According to r²SCAN, MgGa2Te4 (I422) (at 2 GPa) has a ΔV/V of -5.492 %.
According to PBEsol, the aluminum iron oxide AlFeO<sub>3</sub> (R3c, #161) (remark: not the ground state) has a density of 4.678 g/cm^3, an average nearest-neighbor distance of 1.893 Å, an a of 4.937 Å, a lattice parameter c of 13.20 Å and an average Al-site bond length (6 nearest neighbors) of 1.918 Å.
According to OFR2, orthorhombic TiPd martensite has a cell volume per atom of 15.2 Å³ per atom. In the lab, TiPd (Pm-3m) shows a volume of 16.08 Å³/atom (diffraction).
According to PBEsol, ordered SrCoGe<sub>0.5</sub>Si<sub>0.5</sub> (P4mm, #99) (in the unit cell of Sr<sub>2</sub>Rh<sub>2</sub>GeSi) has a R at 589 nm of 35.05 %, a real part of the complex refractive index at 589 nm of 2.243, an extinction coefficient at 589 nm of 1.816, a real part of the complex refractive index at 193 nm of 1.821 and an extinction coefficient at 193 nm of 1.470.
At the PBEsol level, K3BiAs6Se12 (P-3) shows an electron effective mass of 0.30 m_e.
At the PBEsol level, La2CrIr3P4 (P-4m2) shows a magnetization M of 0.25 μB/atom.
At the PET-MAD-S 1.6 (machine-learned potential) level, rutile tantalum dioxide (P4<sub>2</sub>/mnm, #136) (-1.2% (110) biaxial strain) shows a total energy per atom referenced to zero strain of 6.378 meV per atom and a mean biaxial stress (tension positive) of -7.839 GPa.
According to SevenNet-0+D3(BJ) (machine-learned potential), CsPbSiO<sub>3</sub>F (P-6m2, #187) (remark: without LO-TO splitting) has a maximum zone-center phonon frequency (no LO-TO splitting) of 1087 cm-1.
According to r²SCAN, SrPdSb<sub>2</sub>O<sub>6</sub> (R3, #146) (in the unit cell of SrPdBi<sub>2</sub>O<sub>6</sub>) has an electron effective mass of 1.13 m_e.
According to HSE06, Cs<sub>3</sub>MoO<sub>3</sub>Br<sub>3</sub> (R3, #146) has a formation energy from the elements of -1.84 eV per atom.
According to rev-vdW-DF2, TaNb3S8 (Imm2) (at 3 GPa) has a cell volume per atom of 17.9 Å³ per atom.
According to r²SCAN, sigma-Ta<sub>2</sub>Al (P4<sub>2</sub>/mnm, #136) (uniaxially strained by +0.5% along [100]) has a DOS near E<sub>F</sub> (about ±0.4 eV) of 0.577 states/eV per atom, a total energy per atom referenced to zero strain of 0.366 meV per atom and a uniaxial stress (+ tensile, − compressive) of 1.446 GPa.